Calculated properties

GGA-PBEsol predicts that WMo in Amm2, orthorhombic ([010] axis strained uniaxially by +0.75%) has a V/N of 15.6 Å3/atom.
EAM (force field) predicts that Fe₇W in Im3̄m, cubic (+2.25% shear, axes [110] and [001]) has an E(ε) − E(0) of 2.490 meV/atom and a stress in shear of 2.936 GPa.
LDA predicts that Li₂MgSn in Fm3̄m, cubic has a N(E) within ~0.2 eV of E_F of 0.210 states/eV per atom and an average electron speed at the Fermi level of 8.234 10⁵ m/s.
r²SCAN predicts that SnSiGe₂ in I4̄2d, tetragonal ([001] axis strained uniaxially by +2%) has an E(ε) − E(0) of 2.697 meV/atom and an applied uniaxial stress (σ > 0 for tension) of 1.837 GPa.
GGA-PBE gives Mn₂CdZnO₄ in P4/mmm, tetragonal (remark: not the ground state) a formation energy of -1.15 eV atom⁻¹.
GGA-PBEsol gives Gd2O3 in P6/mmm a maximum site-projected spin moment of 6.923 μB.
PET-OMat-S (machine-learned potential) gives In3AlP2As2 in Pmm2 (+1.5% biaxial strain in the (001) plane) a V/N of 26.7 Å3/atom.
GGA-PBE gives Cs2Zn3N2O in P6/mmm a V/N of 30.5 Å3/atom.
rigid-ion Morse (force field) gives MgCoO₂ in Cm, monoclinic (remark: not the ground state) a V/N of 12.0 Å3/atom.
GGA-PBEsol gives Co3Pt2Cu3 in P4mm (-2% biaxial strain in the (001) plane) a V/N of 11.9 Å3/atom.
GGA-PBE gives SnGeSi₁₄ in P4̄2m, tetragonal a formation energy of 0.04 eV atom⁻¹.
GGA-PBE gives Ru₂ZrTiN₄ in Cmmm, orthorhombic (2 GPa) a net magnetization of 0.12 μ_B/atom.
GGA-PBE gives GeSi5N8 in Pm (-1.5% uniaxial strain along [010]) a maximum distance from N to its first-shell neighbors of 1.844 angstrom and a mean transverse strain ε_trans of 0.272 %.
GFN1-xTB (tight binding) predicts that a free-standing 2D crystal of WMoS₄ (biaxial in-plane strain ε = +0.75%) has an E(ε) − E(0) of 1.292 meV/atom and an average in-plane stress (tensile positive) of 0.894 N/m.
r²SCAN predicts that CdSnO₂ in P4/nmm, tetragonal (4.5 GPa) has a N(E) within ~0.2 eV of E_F of 0.168 states/eV per atom.
GGA-PBE gives LaCo₂As₂ in I4/mmm, tetragonal (at the lattice parameters of LaPd₂As₂) a directionally averaged resistivity–mean free path product of 17.00 10⁻¹⁶ Ω m², a basal-plane resistivity scaling figure of merit (ρ_0λ) of 19.42 10⁻¹⁶ Ω m² and a ρλ along the c-axis of 13.61 10⁻¹⁶ Ω m².
GGA-PBEsol gives Sn₂CSi₅ in Cmm2, orthorhombic ([100] axis strained uniaxially by -1%) a maximum distance from C to its first-shell neighbors of 1.972 angstrom and a mean transverse strain ε_trans of 0.307 %.
PW91 predicts that dicesium trisulfide in Cmc2₁, orthorhombic (+3.6% shear, axes [010] and [001]) has a hole conductivity effective mass (directional harmonic mean) of 3.394 m_e, an E(ε) − E(0) of 0.964 meV/atom and a stress in shear of 0.242 GPa.
GGA-PBEsol gives AuCu₅Sn₆ in P3̄m1, trigonal (biaxial ε_∥ = +3%, (101̄0) plane) a cell length c of 15.68 angstrom, a crystal density of 8.682 g/cm³, an average nearest-neighbor distance of 2.639 angstrom, a minimum first-shell distance around Cu of 2.541 angstrom and a (101̄0) out-of-plane strain of -2.902 %.
rVV10 predicts that nickel phosphorus trisulfide in C2/m, monoclinic (+1.5% (001) biaxial strain, out-of-plane dimension fixed) (remark: without LO-TO splitting) has a highest-frequency Γ mode without LO–TO splitting of 521 cm-1. Experiment gives unstrained NiPS3 (monoclinic layered, C2/m) a highest zone-centre phonon of 588 cm⁻¹ (Raman spectroscopy).
PBE+D3(BJ) gives 1T-hafnium disulfide in P3̄m1, trigonal ([11̄00] axis strained uniaxially by +1%) a mean transverse strain ε_trans of -0.166 %.
GGA-PBEsol gives BaY₂Zr in P6̄m2, hexagonal (+1% strain along [11̄00], no Poisson relaxation) (remark: doubtful) an average electron speed at the Fermi level of 2.362 10⁵ m/s.
GGA-PBEsol gives AgCu₂Al in P3m1, trigonal (2.5 GPa) a lattice parameter a of 4.207 angstrom, a cell length c of 10.40 angstrom, a crystal density of 8.187 g/cm³, an average nearest-neighbor distance of 2.505 angstrom, a minimum first-shell distance around Ag of 2.566 angstrom and a maximum distance from Ag to its first-shell neighbors of 3.114 angstrom.
GGA-PBE gives WReO6 in P4/mmm (at 3 GPa) a V/N of 13.7 Å3/atom.
r²SCAN+rVV10 predicts that Ge₂BiSbTe₅ in R3m, rhombohedral (biaxial ε_∥ = -1.5%, (0001) plane) (remark: doubtful: the gap is so narrow that the bands may be crossed or inverted) has a calculated band-gap energy of 0.08 eV.
r²SCAN predicts that Sr2Mn3F10 in C2/m has a calculated lowest unoccupied minus highest occupied band energy on the Brillouin-zone sampling grid (can exceed the band gap, 0 if smaller than 0.1 eV) of 3.00 eV.
rSCAN predicts that B2NAs in P-4m2 (-1% biaxial strain in the (110) plane) has an E(ε) − E(0) of 3.086 meV/atom and an average in-plane stress (tensile positive) of -5.014 GPa.
GGA-PBEsol gives TaNbAsP in Pmm2, orthorhombic ([010] axis strained uniaxially by -1.6%) a V/N of 16.2 Å3/atom.
HSE06 gives silica in P3₂21, trigonal (9 GPa) a calculated min. direct gap of 8.399 eV. Measurements on SiO2 (P42/mnm) at ambient pressure find an optical gap of 8.75 eV (single crystal, 290 K, optical absorption threshold).
PET-OMat-S (machine-learned potential) gives In2AlGaSb3As in Cm a formation energy of -0.16 eV atom⁻¹.
PBE+D3(BJ) predicts that Mo3SnS5Se3 in P3m1 (-2% uniaxial strain along [11-20]) has a mean transverse strain ε_trans of 0.390 %.
PET-OMat-S (machine-learned potential) gives TaSi₄C₅ in P3m1, trigonal a V/N of 11.2 Å3/atom.